Simulation summary

compound	space group	case	lab value	theory	remark	result
cubic Al1 Ir1 Mn2	F-43m	-	-	SCAN+rVV10	-	density of states within about 0.4 eV of the Fermi level 0.418 states/eV per atom; largest spin moment on one atom 3.912 μB
monoclinic ordered Sn0.1875Ge0.8125	Cm	neutral germanium vacancy (site 4 of 13), 48-atom cell	-	DFT-HSE06	-	density of states within about 0.4 eV of the Fermi level 0.123 states/eV per atom
YbPt2B	P6222	-	-	v2-sregTM	-	density of states within about 0.4 eV of the Fermi level 0.373 states/eV per atom
SrMnP	P4/nmm	Fe substituting for Mn, 1 in 8	-	DFT-PBEsol	-	density of states within about 0.4 eV of the Fermi level 0.727 states/eV per atom; spin polarisation near the Fermi level -31.05 %; largest spin moment on one atom 1.613 μB
tetragonal Pt1 Sr2 Zn7	P-4m2	neutral zinc vacancy (site 5 of 5), 30-atom cell	-	DFT-HSE06	-	density of states within about 0.4 eV of the Fermi level 0.377 states/eV per atom
tetragonal Ge2 Sn1	I-4m2	-	-	rev-vdW-DF2	-	density of states within about 0.4 eV of the Fermi level 0.077 states/eV per atom
rhombohedral Ag2 Cu5 Ni1	R3m	substitutional lithium impurity at the copper site (site 2 of 5), 5% Li	-	N12	-	density of states within about 0.4 eV of the Fermi level 0.439 states/eV per atom; largest spin moment on one atom 0.005 μB
monoclinic Cu2 La1 Mg1 Si2	C2/m	-	-	DFT-HSE06	-	density of states within about 0.4 eV of the Fermi level 0.294 states/eV per atom
cubic Cr1 Ge1 V6	Pm-3	-	-	DFT-PBEsol	-	density of states within about 0.4 eV of the Fermi level 0.923 states/eV per atom
cubic Al1 Nb1 Ru2	Fm-3m	substitutional copper impurity at the aluminum site, 1 in 8	-	HISS	-	density of states within about 0.4 eV of the Fermi level 0.263 states/eV per atom
hexagonal Ag2 Pd3 Y3	P63/mcm	neutral silver vacancy, 32-atom cell	-	DFT-r2SCAN	-	density of states within about 0.4 eV of the Fermi level 0.557 states/eV per atom
cubic Al2 Pd1	Fm-3m	substitutional lead impurity at the aluminum site, 12.5% Pb	-	DFT-r2SCAN	doubtful	density of states within about 0.4 eV of the Fermi level 0.371 states/eV per atom
gamma-Ni31Si12	-	-	-	DFT (LDA)	-	density of states within about 0.4 eV of the Fermi level 0.694 states/eV per atom
monoclinic C1 Ge2 Si7	Cm	-	-	MS0	-	density of states within about 0.4 eV of the Fermi level 0.033 states/eV per atom
tetragonal Ag12 Ga1 Zn3	P4/mmm	neutral silver vacancy (site 1 of 5), 32-atom cell	-	DFT-PBEsol	-	density of states within about 0.4 eV of the Fermi level 0.275 states/eV per atom
hexagonal Sc5 Si3	P63/mcm	substitutional indium impurity at the silicon site, 1 in 12	-	DFT-r2SCAN	-	density of states within about 0.4 eV of the Fermi level 0.628 states/eV per atom
tetragonal Ag1 Ti12 Zn3	P4/mmm	substitutional gallium impurity at the zinc site (site 1 of 2), 1 in 6	-	DFT-HSE06	-	density of states within about 0.4 eV of the Fermi level 0.872 states/eV per atom
tetragonal Ca2 Pd1 Sr1 Y1	P4/mmm	neutral native strontium interstitial, 30-atom cell	-	r²SCAN+SOC	-	density of states within about 0.4 eV of the Fermi level 0.978 states/eV per atom
hexagonal yttrium disilicide	P6/mmm	substitutional tin impurity at the yttrium site, 1 in 8	-	DFT-r2SCAN	-	density of states within about 0.4 eV of the Fermi level 0.481 states/eV per atom
YZnGa5	P4/mmm	-	-	DFT (LDA)	-	density of states within about 0.4 eV of the Fermi level 0.348 states/eV per atom
cubic Pd1 V2	Fd-3m	neutral vanadium on the palladium site, 24-atom cell	-	AM05	-	density of states within about 0.4 eV of the Fermi level 0.950 states/eV per atom
hexagonal Hf1 Pd1 Sn1	P63mc	substitutional molybdenum impurity at the hafnium site, 1 in 12	-	WC	-	density of states within about 0.4 eV of the Fermi level 0.334 states/eV per atom
Hf6TiN7	R-3	-	-	DFT-PBEsol	doubtful	density of states within about 0.4 eV of the Fermi level 0.341 states/eV per atom
orthorhombic Mg1 Sr5 Zn2	Fmmm	neutral magnesium vacancy, 32-atom cell	-	DFT-PBEsol	-	density of states within about 0.4 eV of the Fermi level 1.109 states/eV per atom
monoclinic Ge7 Mn2 Y3	P2/m	neutral manganese vacancy, 24-atom cell	-	DFT-HSE06	-	density of states within about 0.4 eV of the Fermi level 0.371 states/eV per atom; spin polarisation near the Fermi level -23.33 %; net spin moment of the cell 9.624 μB; largest spin moment on one atom 3.736 μB
AuCu7Sn8	P2/m	neutral Cu vacancy (site 2 of 5), 32-atom cell	-	DFT-HSE06	-	density of states within about 0.4 eV of the Fermi level 0.287 states/eV per atom
tetragonal Ga1 Ge4 Rh3 Y2	P-4m2	substitutional cadmium impurity at the gallium site, 1 in 4	-	DFT-r2SCAN	-	density of states within about 0.4 eV of the Fermi level 0.441 states/eV per atom
tetragonal Ag5 Pt4	I4/mmm	substitutional zinc impurity at the platinum site, 1 in 12	-	r²SCAN+SOC	-	density of states within about 0.4 eV of the Fermi level 0.500 states/eV per atom
Co2B	I4/mcm	-	ordered moment = 0.8 μB (tetragonal CuAl2-type, for Co)	DFT-r2SCAN	-	density of states within about 0.4 eV of the Fermi level 0.648 states/eV per atom; spin polarisation near the Fermi level -60.32 %; largest spin moment on one atom 1.450 μB
hexagonal Se2 Sn1 Ta1	P63/mmc	-	-	OFR2	doubtful	density of states within about 0.4 eV of the Fermi level 0.413 states/eV per atom
tetragonal Ag1 S4 Zr2	I41/amd	neutral sulfur vacancy, 28-atom cell	-	DFT-PBEsol	-	density of states within about 0.4 eV of the Fermi level 0.409 states/eV per atom
Nb3WVC5	R3m	-	-	DFT-HSE06	-	density of states within about 0.4 eV of the Fermi level 0.387 states/eV per atom